Computed values

## ZnAlON [I41md]
r²SCANh results
optical dielectric constant: 4.54
min ω_opt(Γ): 119 cm^-1
ω_max(Γ) with LO–TO splitting: 801 cm^-1

## VCr3SiB4 [Imm2]
r²SCAN results
volume per atom: 8.7 Å3/atom

## Li3Pb2Lu3Te8 [R-3m], (0001) facet
r²SCAN+rVV10 results
surface energy: 0.26 J m⁻²

## Pb4S7 [C2]
optB86b-vdW results
volume per atom: 25.8 Å3/atom

## Sr2Ca3Si5 [Cmcm]
r²SCAN results
mass density: 2.86 g/cm³
signed distance to the hull of all other phases (positive above): 11 meV atom⁻¹
cohesive energy (E_coh): 3.89 eV atom⁻¹
DOS at EF: 0.32 per eV per atom

## CsK3O [P-3m1]
r²SCAN results
bulk modulus B0: 5 GPa

## Zr6N5 [C2/m]
r²SCAN results
net magnetization: 0.00 μ_B/atom

## CuHgZn [Imma], start: r²SCAN
G₀W₀@r²SCAN results
G0W0 electron lifetime at 2 eV: 20.8 fs
G₀W₀ IMFP for 2 eV electrons: 23.9 nm
τh at 2 eV (G₀W₀): 18.8 fs
inelastic scattering length of holes at 2 eV in the G0W0 approximation: 12.0 nm
G₀W₀ IMFP for 5 eV electrons: 5.4 nm

## Y3GeS2 [Immm]
r²SCAN results
bulk modulus B0: 85 GPa

## Hf3B2N2 [R-3m]
r²SCAN results
volume per atom: 10.9 Å3/atom

## Sc4Ru2ZnAl [P4/mmm], (211) facet
r²SCAN results
surface energy: 1.68 J m⁻²

## SiPS [Pnma], temperature: 300
Boltzmann equation in PET-MAD, on a structure that the potential relaxed and DFT didn't results
average κL at 300 K (MLIP, BTE): 19.53 W/m-K
highest principal lattice thermal conductivity at 300 K from the Peierls–Boltzmann equation with a machine-learned force field: 44.55 W/m-K
lowest directional lattice thermal conductivity at 300 K from the Boltzmann transport equation with a machine-learning interatomic potential: 5.75 W/m-K
κL anisotropy (max/min) at 300 K from the phonon BTE with an ML potential: 7.75
average lattice thermal conductivity without isotope scattering at 300 K from the Boltzmann transport equation with a machine-learned interatomic potential: 19.97 W/m-K
mode-averaged relative phonon linewidth ⟨Γ/ω⟩ (MLFF + BTE, 300 K): 0.63 %

## In3Ir5S12 [Cc]
r²SCAN+rVV10 results
volume per atom: 20.1 Å3/atom

## BeZrSe [P-3m1]
PBEsol results
modulus of rigidity (G): 17 GPa
E: 44 GPa

## Sc3AlTe6 [R3]
r²SCAN results
mass density: 5.18 g/cm³
cohesive energy (E_coh): 4.07 eV atom⁻¹

## cinnabar (mercury(II) sulfide) [P3121], temperature: 300
r²SCAN+rVV10 results
LTC in the direction of easiest heat flow at 300 K from the phonon Boltzmann equation at the r2SCAN level: 1.50 W/m-K
isotopically pure average lattice thermal conductivity at 300 K (r2SCAN, BTE): 1.15 W/m-K
τ_4ph⁻¹/τ_tot⁻¹ for heat-carrying modes (r2SCAN-BTE, T = 300 K): 22.2 %
r2SCAN BTE mean free path Λ50 at 50% thermal conductivity accumulation at 300 K: 15.0 nm
r2SCAN phonon thermal conductivity in the a direction at 300 K from Boltzmann transport theory: 0.97 W/m-K
lattice thermal conductivity along the b axis at 300 K (BTE, r2SCAN): 0.97 W/m-K

## BiSb [Imm2]
r²SCAN+rVV10 results
net magnetization: 0.00 μ_B/atom

## BiSb3As6 [R3m]
HSE06+D3 results
mass density: 7.19 g/cm³
signed distance to the hull of all other phases (positive above): 23 meV atom⁻¹

## KNaLi2Mg2Si2S8 [P-4]
r²SCAN+rVV10 results
net magnetization: 0.00 μ_B/atom

## Sr2CuBi [Fm-3m]
r²SCAN+rVV10 results
mass density: 6.06 g/cm³
signed distance to the hull of all other phases (positive above): 204 meV atom⁻¹
cohesive energy (E_coh): 3.18 eV atom⁻¹

## Zn2Mo3O8 [P63mc], temperature: 300
Boltzmann equation in PET-MAD, on a structure that the potential relaxed and DFT didn't results
off-diagonal share of the lattice thermal conductivity at 300 K in an MLIP-based BTE calculation: 3.19 %
relative contribution of four-phonon processes to the scattering of heat-carrying modes at 300 K, from the Boltzmann transport equation with a machine-learned potential: 5.4 %
cutoff MFP giving half of the total lattice thermal conductivity at 300 K by the BTE with a machine-learned force field: 53.0 nm
κ_lat (a axis, 300 K, MLIP-BTE): 10.87 W/m-K
κL along b at 300 K (BTE, MLIP): 10.87 W/m-K
κL along c at 300 K (MLIP-BTE): 6.24 W/m-K

## Mg5N2S2 [P-3m1]
r²SCAN+rVV10 results
mass density: 2.82 g/cm³
signed distance to the hull of all other phases (positive above): 114 meV atom⁻¹
cohesive energy (E_coh): 3.93 eV atom⁻¹

## Cu3WO6 [Pa-3], temperature: 300
r²SCAN+U results
remark: without scattering by spins
lattice thermal conductivity along the most conductive direction at 300 K (BTE, r2SCAN+U): 1.56 W/m-K
orientation-averaged κph at 300 K with all elements monoisotopic (Boltzmann transport, r2SCAN with a Hubbard U correction): 1.56 W/m-K
κph,a (300 K, r2SCAN+U BTE): 1.56 W/m-K
b-axis κL at 300 K from the phonon BTE with r2SCAN+U: 1.56 W/m-K
lattice thermal conductivity along the c axis at 300 K (BTE, r2SCAN+U): 1.56 W/m-K

## BaSrRuH6 [F-43m]
Meep, on r²SCAN with the gap of HSE06 results
wire-grid polarizer extinction ratio at 193 nm: 37.8 dB
transmission of the wire grid at 193 nm: 21 %

## Sc3ZrRh4SbTe3 [P-42m]
r²SCAN+rVV10 results
volume per atom: 20.5 Å3/atom

## clinopyroxene-type lithium metavanadate
DD-RSH-CAM results
computed E_gap: 6.52 eV
expt.: band gap = 3.1 eV (powder, 295 K, diffuse reflectance)

## TiSn3O6 [R3]
r²SCAN results
formation energy per atom: -2.05 eV atom⁻¹

## CuPd3O4 [Cmmm], temperature: 300
HSE06 results
4-phonon scattering normalised by total scattering for heat-transporting modes at 300 K (phonon Boltzmann equation, HSE06 hybrid DFT): 7.0 %
phonon MFP at 50% of cumulative κL at 300 K from the HSE06 Boltzmann transport equation: 201.4 nm
increase in lattice thermal conductivity on isotopic purification at 300 K (HSE06): 10.9 %

## NaYCd2S4 [P-3m1], (0001) facet
r²SCAN results
remark: may be polar
surface energy: 1.13 J m⁻²

## MnCoSi4 [Cmce], gap: HSE06
r²SCAN with the gap of HSE06, with independent particles results
absorber thickness for OD = 3 at λ = 193 nm: 33 nm
film n at 193 nm: 2.79
k (film, λ = 193 nm): 3.03

## Sc6O4Se5 [C2/m], (100) surface
r²SCAN+rVV10 results
surface energy: 0.58 J m⁻²

## BaCaMgWN4 [P21/c]
r²SCAN results
volume per atom: 15.9 Å3/atom